First-principles data

With PBE, we obtain for Sb incorporated on the Sn sublattice (Sb_Sn) in ordered Sn0.125Si0.875 (space group R3) (1/4 substitution) a ΔE_sub of 0.3 eV. With r²SCAN+D3(BJ), we obtain for C14 HfAl2 (space group P63/mmc) a formation enthalpy of -0.5 eV per atom. Calculations on AlGa7As4Sb4 (space group P3m1) with PET-MAD-S 1.6 (machine-learned potential) yield an isotropic shear modulus μ (Hill approximation) of 34.10 GPa, an aggregate Young's modulus Y (VRH) of 85.04 GPa, an elastic modulus C11 of 102.8 GPa, an elastic modulus C12 of 36.02 GPa, an elastic modulus C13 of 24.87 GPa and an elastic modulus C33 of 127.6 GPa. With WC, we obtain for CuPt-ordered GaP0.5As0.5 (11-20) (slab thickness = 3.9 Å) an IP of 5.4 eV. With r²SCAN+D3(BJ)+SOC, we obtain for a neutral vacancy on the Zn sublattice (V_Zn) (7-fold site) in NaScZn4As4 (space group P-1) (30-atom supercell, referenced to the pure elements) (remark: doubtful: it includes the strain energy of another functional's geometry) an E_form of 1.7 eV. With PBE, we obtain for VMo2NbO8 (space group Pmmm) (remark: doubtful: it includes the strain energy of another functional's geometry) a formation enthalpy of -2.1 eV per atom. Calculations on a 2D sheet of MoSeTe (space group P63mc) (1L) with r²SCAN+rVV10 (remark: doubtful: it includes the strain energy of another functional's geometry) yield a formation enthalpy of -0.4 eV per atom. Calculations on orthorhombic Ag3Sn (100) (slab thickness = 9.8 Å) with RPBE (remark: doubtful: it includes the strain energy of another functional's geometry) yield a specific surface energy of 0.4 J m-2. With BLYP, we obtain for PdPtSbBi (11-20) (space group P3m1) (slab thickness = 4.2 Å) (remark: doubtful: it includes the strain energy of another functional's geometry) a specific surface energy of 0.3 J m-2. Calculations on FeB-type YNi (001) (space group Pnma) (slab thickness = 11.0 Å) with PBE yield a specific surface energy of 1.3 J m-2. Calculations on CaMn2O4 (space group Fddd) with PBE yield a max. atomic spin moment m_s of 3.483 μB. When CaMn2O4 (orthorhombic, Pbcm) is measured, the ordered moment is 3.6 μB (for Mn, 4.2 K). Calculations on ordered Mg0.25Zn0.75O (11-20) (space group R3m) (slab thickness = 6.5 Å) with HSEsol yield a calculated direct gap E_g,dir of 3.275 eV. As measured, Mg0.25Zn0.75O (alloy, P63mc) has a band gap of 3.83 eV (film, optical absorption). Calculations on N substituting for O in InAlO3 (space group R-3) (1 in 24) with LDA yield a total spin moment per cell of 1 μB and a max. atomic spin moment m_s of 0.803 μB. With PBEsol, we obtain for a 2D sheet of Mo3ReS5Te3 (space group Cm) (1L) a calculated E_g of 0.0 eV. Calculations on the (001) surface of scheelite-type LuVO4 (space group I41/a) (8.2 Å film) with r²SCAN yield a calculated E_g of 2.9 eV. Experiment gives bulk LuVO4 (I41/amd) a band gap of 3.79 eV (normal-incidence reflectance maximum). Calculations on Zr3S2Se4 (space group P-3m1) with r²SCAN+D3(BJ) yield a calculated largest gap near E_F of 0.654 eV and a calculated electronic gap between occupied and empty levels of 0.654 eV.